According to LDA, AuPdSn$_{8}$ (C222) has a volume of 23.5 Å³/atom.
At the PBE level, As$_{3}$GaIn$_{2}$ (Cmc2$_{1}$) shows a volume of 27.5 Å³/atom.
According to PBE, BN$_{2}$Sc (Pna2$_{1}$) has a volume of 9.3 Å³/atom.
According to MACE-MPA-0 (machine-learned potential), N$_{3}$Na$_{3}$W (Cc) ((010)-plane biaxial strain: +1%) has a volume of 16.1 Å³/atom. In experiments on unstrained N3Na3W (Cc), the volume is 15.37 Å³/atom (293 K, diffraction).
According to optB88-vdW, Hg$_{5}$SSe$_{2}$Te$_{2}$ (R3m) has a volume of 32.7 Å³/atom.
At the PBE level, AlLa$_{2}$MnO$_{6}$ (P4/mmm) (at 5 gigapascals) shows a volume of 11.2 Å³/atom.
At the PBE level, 2H-aluminium nitride (under uniaxial strain of -1% in the [11$\bar{2}$0] direction) shows a volume of 10.6 Å³/atom. When unstrained AlN (P63mc) is measured, the volume is 10.43 Å³/atom (diffraction).
At the PET-OMat-S (machine-learned potential) level, Fe$_{5}$Ni$_{2}$Pt$_{3}$ (P4/mmm) (under uniaxial strain of +0.75% in the [100] direction) shows a volume of 12.8 Å³/atom.
According to PET-OMat-S (machine-learned potential), Ba2MnNiO6 (P4/mmm) has a volume of 13.2 Å³/atom.
At the PBEsol level, Br$_{6}$Rb$_{2}$Se (Fm$\bar{3}$m) shows a volume of 31.9 Å³/atom.
According to PBE, molybdenum (Mo) (Im$\bar{3}$m) (initial structure: Fmmm) has a volume of 15.8 Å³/atom. Experiment gives Mo (Im-3m) a volume of 15.59 Å³/atom (diffraction).
According to LDA, HgMnTe$_{2}$ (P$\bar{4}$m2) ((001)-plane biaxial strain: -1.5%) has a volume of 30.6 Å³/atom.